Calculated properties

## HfPbO3 in P4mm
hybrid DFT (HSE06) results
calculated direct band gap: 3.729 eV
observed: HfPbO3 (perovskite, Pbam): band gap = 3.4 eV (optical measurement)